First-principles data

ordered Ge0.25Si0.75C (#156), +0.75% axial strain in the [0001] direction / GLLB-SC / electron effective mass: 0.37 m_e
GeO6Si2 (#5), (001) in-plane biaxial strain of -2% / PBE+D3(BJ) / electron effective mass: 0.63 m_e
MgFeO3 (R-3) / GGA-PBE / volume: 9.7 Å³/atom
CsGa7 (R-3m), -3% uniaxial strain along [1-100] / PET-OMAD-S (machine-learned potential) / volume: 22.1 Å³/atom [experiment: unstrained CsGa7 (R-3m): volume 22.97 Å³/atom (diffraction)]
CoPd (#187), uniaxial ε_[0001] = +1.5%, ε⊥ = 0 / GGA-PBEsol / density of states within about 0.2 eV of the Fermi level: 1.046 states/eV per atom / mean Fermi velocity: 3.311 10⁵ m/s / spin polarisation near the Fermi level: -73.97 % / largest spin moment on one atom: 1.935 μB / energy relative to the unstrained cell: 3.213 meV/atom / uniaxial stress, positive in tension: 5.334 GPa [experiment: unstrained CoPd (phase not stated): ordered moment 1.97 μB (for Co, neutron diffraction)]
In (Pm-3m) / GGA-PBE (remark: doubtful) / density: 6.595 g/cm³ / mean distance to the nearest neighbour: 3.069 Å / mean distance from the In site to its 6 nearest neighbours: 3.069 Å [experiment: In (face-centred tetragonal, I4/mmm): density 7.3 g/cm³ (293 K)]
FeKSe2 (#15) / r²SCAN / shortest distance from Se to its first shell of neighbours: 2.358 Å / longest distance from Se to its first shell of neighbours: 2.365 Å
GeO4Zr (#119) / PET-OMAD-S (machine-learned potential) / lowest optical phonon at the zone centre (negative if imaginary): 151.4 cm⁻¹
Cd3Ga2O6 (#160) / GGA-PBE / formation energy: -1.40 eV/atom
BaSrHfTiO6 (F-43m) / GGA-PBE (remark: doubtful: it includes the strain energy of another functional's geometry) / formation energy: -3.17 eV/atom
PbSe2Zn (#140), cell parameters taken from PbZnTe2 / GGA-PBE (remark: doubtful) / density of states within about 0.2 eV of the Fermi level: 0.111 states/eV per atom
NbWS4 (P-6m2), at 1 GPa / PBE+D3(BJ) / volume: 17.7 Å³/atom
ordered HfSSe0.5Te0.5 (#8), +2.25% shear deformation between [010] and [100] / r²SCAN+D3(BJ) (remark: doubtful: the cells may differ in a second way, such as a distortion that only some of them made, so their differences needn't come from the stated change) / density of states within about 0.4 eV of the Fermi level: 0.136 states/eV per atom / energy relative to the unstrained cell: 0.088 meV/atom / shear stress: 0.291 GPa
S2Ta, 2D sheet / GGA-PBEsol / mean distance to the nearest neighbour: 2.461 Å / height between the outermost atoms: 3.071 Å / lattice constant a: 3.330 Å / mean distance from the Ta site to its 6 nearest neighbours: 2.461 Å
Ga2TeSe, sheet, +1% biaxial strain in its plane / GGA-PBEsol / calculated smallest direct gap: 1.270 eV
O2Ti (#227), (001) in-plane biaxial strain of +3% / GGA-PBE / density: 1.769 g/cm³ / mean distance to the nearest neighbour: 1.828 Å / shortest distance from Ti to its first shell of neighbours: 1.828 Å / longest distance from Ti to its first shell of neighbours: 1.828 Å / strain normal to the (001) plane: -4.734 % [experiment: unstrained O2Ti (rutile, P42/mnm): density 4.25 g/cm³]
NiMn (P4/mmm), on the lattice of IrMn / GGA-PBE / bulk modulus: 113 GPa
FeO3Y (#221), cell parameters taken from YAlO3 / PBE+U / density of states within about 0.2 eV of the Fermi level: 0.275 states/eV per atom / spin polarisation near the Fermi level: -39.38 % / largest spin moment on one atom: 3.322 μB
WMoTe4 (P-3m1), -1.6% biaxial strain in the (0001) plane / HSE06@PBE / calculated smallest direct gap: 1.606 eV
CoV3 (#223), (001) in-plane biaxial strain of +1.6% / MEAM (force field) / energy relative to the unstrained cell: 4.775 meV/atom / mean in-plane stress, positive in tension: 3.658 GPa
4H diamond (C) (#194) / B3PW91 / calculated smallest direct gap: 7.182 eV [experiment: C (diamond, Fd-3m): smallest direct gap 7.3 eV (298 K)]
NbO8V3 (#65) / WC / magnetic moment: 0.33 μB/atom
Ca2Cl2O2Zn (#139) / r²SCAN / hole mass (harmonic mean over directions): 0.716 m_e
BInP2 (#160), (10-10) in-plane biaxial strain of -1.5% / GGA-PBE / volume: 18.2 Å³/atom